Measurements on unstrained Sb2Pb2O7 (Fd-3m) find a volume of 12.78 Å³/atom (diffraction). cubic Sb$_2$Pb$_2$O$_7$ ([110] axis strained uniaxially by -1%) was studied in PBE, where its V/N equals 14.5 Å3/atom.
hexagonal N2 Ta1 Ti1 [No. 187] (under 2 GPa) was studied in PBEsol, where its V/N equals 9.9 Å3/atom.
trigonal Hf4 Pt1 S2 Se8 [No. 156] was studied in r²SCAN+D3(BJ), where its V/N equals 23.9 Å3/atom.
tetragonal Nb1 O4 Ti1 [No. 113] was studied in PBE, where its V/N equals 11.4 Å3/atom.
Within MACE-MPA-0 (machine-learned potential), trigonal C3 Hf1 Ta2 [No. 164] is found to have a V/N of 11.5 Å3/atom.
Measurements on GaSe (P63/mmc) find a volume of 24.13 Å³/atom (diffraction). Within r²SCAN+D3(BJ), GaSe [C2/m] (remark: doubtful) is found to have a V/N of 25.1 Å3/atom.
When Ge1 Hf1 O4 (I41/a) at ambient pressure is measured, the volume is 10.34 Å³/atom (diffraction). Within PBEsol, orthorhombic Ge1 Hf1 O4 [No. 47] (under 5 GPa) is found to have a V/N of 10.8 Å3/atom.
Measurements on unstrained SiC (P3m1) find a volume of 10.34 Å³/atom (diffraction). Within PET-MAD-S 1.6+D3(BJ) (machine-learned potential), 19H-SiC [P3m1] (+3% biaxial strain in the (0001) plane) is found to have a V/N of 10.8 Å3/atom.